DFT results

optB88-vdW run on IrCuAl2 (space group P4/mmm) finished: near-Fermi-level density of states (DOS, window half-width ≈ 0.2 eV) = 0.276 states/eV per atom, mean Fermi velocity ⟨v_F⟩ = 7.071 10⁵ m/s
r2SCAN run on NbSiC2 (space group P3m1) finished: length of lattice vector a = 3.224 Å, c = 10.94 Å, density ρ = 4.893 g/cc, mean NN distance = 1.963 Å
LDA run on alpha-NbPd3 finished: cell volume per atom = 14.6 Å³ per atom [measured: volume 15.01 Å³/atom (diffraction)]
r2SCAN run on B2 TiFe finished: cell volume per atom = 12.7 Å³ per atom [measured: volume 13.18 Å³/atom (diffraction)]
PBEsol run on Ga2AlNP2 (space group Imm2) finished: bulk modulus = 107 GPa
optB86b-vdW run on YSeH (space group P-6m2), +2.4% uniaxial strain along [11-20] finished: cell volume per atom = 16.6 Å³ per atom
PBEsol run on NbSiAs (space group P4/nmm), -2.4% equibiaxial strain in (001) finished: strain perpendicular to the (001) plane = 1.282 %
PET-OMat-S (machine-learned potential) run on antifluorite Na2Te, -2.4% equibiaxial strain in (001) finished: cell volume per atom = 31.9 Å³ per atom [measured: unstrained Na2Te (Fm-3m): volume 32.60 Å³/atom (diffraction)]
PBEsol run on zinc-blende AlAs, uniaxially strained by +0.8% along [001] finished: computed minimum direct band gap = 1.857 eV [measured: unstrained AlAs (zincblende, F-43m): smallest direct gap 3.03 eV (300 K, excitonic gap, high impurity content, photoluminescence)]
PBEsol run on TaRhW2 (space group P4/mmm) (remark: without LO-TO splitting) finished: highest-frequency Γ mode without LO–TO splitting = 221 cm-1
PBEsol run on ordered Mo0.5W0.5Si2 (space group Cmmm) finished: formation energy from the elements = -0.53 eV per atom
PBEsol run on SiGeO4 (space group Cmmm) finished: bulk modulus = 263 GPa
PBEsol+D3(BJ) run on rock-salt CaS (space group Fm-3m) finished: cell volume per atom = 21.7 Å³ per atom [measured: volume 23.03 Å³/atom (diffraction)]
PBEsol run on alpha-LiAlO2, under 3 GPa (remark: without LO-TO splitting) finished: highest-frequency Γ mode without LO–TO splitting = 724 cm-1
PBEsol run on zinc-blende GaSb, -2.4% equibiaxial strain in (001) finished: polycrystalline shear wave velocity = 2.328 km/s, Debye temperature from elastic constants = 254.9 K [measured: unstrained GaSb (F-43m): transverse speed of sound 2.52 km/s, Debye temperature 266 K]
PBE run on perovskite KMgF3 (remark: doubtful) finished: direction-averaged hole mass m_h (harmonic mean) = 2.691 mₑ
PBE run on NbWMo2 (space group Cmmm) finished: near-Fermi-level density of states (DOS, window half-width ≈ 0.2 eV) = 0.459 states/eV per atom, mean Fermi velocity ⟨v_F⟩ = 7.054 10⁵ m/s
PBEsol run on blue gold (AuIn2), -1% equibiaxial strain in (001) finished: near-Fermi-level density of states (DOS, window half-width ≈ 0.2 eV) = 0.344 states/eV per atom, mean Fermi velocity ⟨v_F⟩ = 11.37 10⁵ m/s, free-carrier plasma energy averaged over all directions = 7.403 eV, unscreened plasma energy in the basal plane = 7.294 eV, Drude plasma energy ħω_p along the c axis = 7.615 eV, direction-averaged resistivity scaling figure of merit (ρ_0λ) = 11.10 10⁻¹⁶ Ω m²
PBE+rVV10L run on SrGa2 (space group P6/mmm) finished: formation energy from the elements = -0.50 eV per atom
SCAN run on CuAu-ordered AlGaAs2 (space group P-4m2) finished: cell volume per atom = 22.8 Å³ per atom
WC run on ordered ZnTe0.75S0.25 (space group P-43m) finished: cell volume per atom = 26.3 Å³ per atom
PBE0@PBE run on fluorite CaF2, +4.5% (001) biaxial strain, out-of-plane dimension fixed finished: computed minimum direct band gap = 9.815 eV [measured: unstrained CaF2 (fluorite, Fm-3m): smallest direct gap 11.7 eV (single crystal, Γ15-Γ1 interband transition, above exciton peak, reflection spectra)]
PET-OMAD-S (machine-learned potential) run on HfV2B6 (space group R-3m) finished: cell volume per atom = 8.4 Å³ per atom
PET-OMAD-S (machine-learned potential) run on sinoite (Si2N2O), under 12 GPa (remark: without LO-TO splitting) finished: highest-frequency Γ mode without LO–TO splitting = 1057 cm-1